Computed values

We ran r²SCAN+rVV10 on BN (space group P-6m2) and found that its shear modulus (Hill average) is 101.5 GPa, its Young's modulus (Hill average) is 247.2 GPa, its elastic constant C11 is 931.6 GPa, its elastic constant C12 is 205.0 GPa and its elastic constant C13 is -0.94 GPa. Experiment gives BN (h-BN, P63/mmc) a Young's modulus of 84 GPa (ceramic, 298 K). Experiment gives BN (zincblende, F-43m) a shear modulus of 399 GPa (single crystal, Brillouin scattering).
We ran MACE-MPA-0 (machine-learned potential) on tetragonal TiIrSi₂ (space group P4/mmm) (remark: doubtful: it relaxed to a cell whose proportions differ from the given one's by over 8%) and found that its shear modulus (Hill average) is 49.61 GPa, its Young's modulus (Hill average) is 139.0 GPa, its elastic constant C11 is 289.1 GPa, its elastic constant C12 is 232.8 GPa, its elastic constant C13 is 205.6 GPa and its elastic constant C33 is 260.2 GPa.